AgInTe2 in R3m, +1.6% biaxial strain in the (11-20) plane
functional: DFT (PBEsol)
density of states within about 0.2 eV of the Fermi energy: 0.212 states/eV per atom
average band velocity magnitude at EF: 3.233 10⁵ m/s

P2 Ru2 Y1 in I4/mmm, -1% axial strain in the [001] direction
functional: r2SCAN+SOC
density of states within about 0.2 eV of the Fermi energy: 0.344 states/eV per atom
E_strain: 1.032 meV/atom
axial stress under uniaxial loading (tensile positive): -2.150 GPa

Li1 O2 Ti1 in R3m
functional: TPSS
density of states within about 0.2 eV of the Fermi energy: 0.397 states/eV per atom
average band velocity magnitude at EF: 3.827 10⁵ m/s

TaAl in P-6m2
functional: DFT (PBEsol)
density of states within about 0.2 eV of the Fermi energy: 0.503 states/eV per atom
average band velocity magnitude at EF: 5.781 10⁵ m/s

ordered Cd₀.₁₂₅Mg₀.₈₇₅ in P6̄m2
functional: DFT (PBEsol)
remark: doubtful
density of states within about 0.2 eV of the Fermi energy: 0.324 states/eV per atom

Ge3 Si2 Sn1 in P3m1
functional: DFT (PBEsol)
density of states within about 0.2 eV of the Fermi energy: 0.061 states/eV per atom

Ru3Ge2 in P-6m2
functional: r2SCAN meta-GGA
remark: doubtful: the average over energy may be far from the value at the Fermi level itself, and can even change the other way
density of states within about 0.2 eV of the Fermi energy: 1.098 states/eV per atom

ordered TaAs₀.₅P₀.₅ in Imm2, (001) biaxial strain, ε = -3%
functional: r2SCAN meta-GGA
density of states within about 0.2 eV of the Fermi energy: 0.117 states/eV per atom
E_strain: 36.76 meV/atom
average in-plane stress (tensile positive): -12.07 GPa

Mo1 N2 V1 in P4/mmm, at a pressure of 2.5 GPa
functional: DFT (PBEsol)
density of states within about 0.2 eV of the Fermi energy: 0.743 states/eV per atom

Ni2 Pd1 Sn1 in Fm3̄m, in the Ni₂CuSn lattice
functional: DFT (PBE)
density of states within about 0.2 eV of the Fermi energy: 0.536 states/eV per atom
average band velocity magnitude at EF: 6.168 10⁵ m/s
largest atomic spin magnetic moment: 0.000 μB

L12 MgAg3 in Pm-3m
functional: DFT (PBE)
density of states within about 0.2 eV of the Fermi energy: 0.297 states/eV per atom
average band velocity magnitude at EF: 12.02 10⁵ m/s
isotropic shear modulus μ (Hill approximation): 27.40 GPa
E_VRH: 73.58 GPa
C11: 96.92 GPa
C12: 68.57 GPa

Cl1 O1 V1 in Pmmn, (001) biaxial strain, ε = -2.4%
functional: vdW-DF2
density of states within about 0.2 eV of the Fermi energy: 0.645 states/eV per atom
near-EF spin polarization: 100 %
largest atomic spin magnetic moment: 1.950 μB
E_strain: 11.10 meV/atom
average in-plane stress (tensile positive): -4.374 GPa
observed: Cl1 O1 V1 (Pmmn): ordered moment = 1.3 μB (for V, roughly, at 2 K, by neutron diffraction, on a powder)

C1 Ta1 in F4̄3m
functional: r2SCAN meta-GGA
density of states within about 0.2 eV of the Fermi energy: 0.321 states/eV per atom
average band velocity magnitude at EF: 7.577 10⁵ m/s

TiRh3 in Pm-3m, on the lattice of HfRh3
functional: LAK
density of states within about 0.2 eV of the Fermi energy: 0.935 states/eV per atom
average band velocity magnitude at EF: 3.958 10⁵ m/s

δ1-MoN
functional: optB86b-vdW
density of states within about 0.2 eV of the Fermi energy: 0.544 states/eV per atom
average band velocity magnitude at EF: 6.283 10⁵ m/s

TiC in Fm-3m, on the lattice of VC
functional: DFT (PBE)
density of states within about 0.2 eV of the Fermi energy: 0.137 states/eV per atom
isotropic shear modulus μ (Hill approximation): 238.6 GPa
E_VRH: 597.8 GPa
C11: 845.6 GPa
C12: 182.2 GPa
C44: 190.9 GPa
observed: unstrained TiC (Fm-3m): shear modulus = 193.1 GPa, C12 = 113 GPa, C44 = 175 GPa; unstrained TiC (fcc, Fm-3m): Young's modulus = 470 GPa; unstrained TiC (halite, Fm-3m): C11 = 513 GPa (single crystal)

N1 Si1 V1 W1 in Pmm2
functional: revPBE
remark: doubtful
density of states within about 0.2 eV of the Fermi energy: 0.598 states/eV per atom
average band velocity magnitude at EF: 2.646 10⁵ m/s

N1 Ti1 in Fm3̄m, in the ZrN lattice
functional: DFT (PBEsol)
density of states within about 0.2 eV of the Fermi energy: 0.578 states/eV per atom
average band velocity magnitude at EF: 5.535 10⁵ m/s
isotropic shear modulus μ (Hill approximation): 86.62 GPa
E_VRH: 195.6 GPa
C11: 152.4 GPa
C12: 55.48 GPa
observed: unstrained N1 Ti1 (cubic, Fm-3m): shear modulus = 192 GPa, Young's modulus = 370 GPa

Co1 Ge2 Ni1 in Pmn2₁, strained +2.25% in shear between [001] and [010]
functional: rSCAN
density of states within about 0.2 eV of the Fermi energy: 0.317 states/eV per atom

Ba2 O6 Pb1 Sn1 in P4/mmm
functional: r2SCAN meta-GGA
remark: doubtful
density of states within about 0.2 eV of the Fermi energy: 0.018 states/eV per atom

Co1 Fe3 Ni1 Pt1 in P3m1
functional: DFT-LDA
remark: doubtful
density of states within about 0.2 eV of the Fermi energy: 1.041 states/eV per atom
near-EF spin polarization: -10.41 %

Al4 Ni3 Pt1 in R3, in the PtNi₃Ga₄ lattice
functional: PW91
density of states within about 0.2 eV of the Fermi energy: 0.286 states/eV per atom

NbW5 in Cmmm, at 12 GPa
functional: rVV10
density of states within about 0.2 eV of the Fermi energy: 0.399 states/eV per atom

Mo1 N2 Ru2 Zr1 in P4mm, at a pressure of 8 GPa
functional: DFT (PBE)
density of states within about 0.2 eV of the Fermi energy: 0.770 states/eV per atom

anti-NiAs-type NbN
functional: r2SCAN meta-GGA
density of states within about 0.2 eV of the Fermi energy: 0.174 states/eV per atom

Bi1 Mn6 Sn1 in P6̄m2, (112̄0) biaxial strain, ε = -3%
functional: r2SCAN meta-GGA
remark: doubtful
density of states within about 0.2 eV of the Fermi energy: 0.807 states/eV per atom
near-EF spin polarization: -3.49 %

Cd1 Se2 Sn1 in P4/nmm
functional: rev-vdW-DF2
density of states within about 0.2 eV of the Fermi energy: 0.252 states/eV per atom

C1 S2 Ti2 in I4/mmm
functional: LDA (VWN)
remark: doubtful
density of states within about 0.2 eV of the Fermi energy: 0.283 states/eV per atom

N1 Ti1 Zr1 in Cmmm, +2% uniaxial deformation along [010], cell otherwise fixed
functional: DFT-LDA
density of states within about 0.2 eV of the Fermi energy: 0.590 states/eV per atom

C2 Ge2 Si3 Zr1 in R3m
functional: DFT (PBE)
remark: doubtful
density of states within about 0.2 eV of the Fermi energy: 0.388 states/eV per atom

Hf1 P1 Rh1 Si1 in P4/nmm
functional: DFT (PBEsol)
density of states within about 0.2 eV of the Fermi energy: 0.403 states/eV per atom

γ-PtBi₂, (0001) biaxial strain, ε = -3%
functional: DFT-LDA
remark: doubtful
density of states within about 0.2 eV of the Fermi energy: 0.341 states/eV per atom
E_strain: 18.14 meV/atom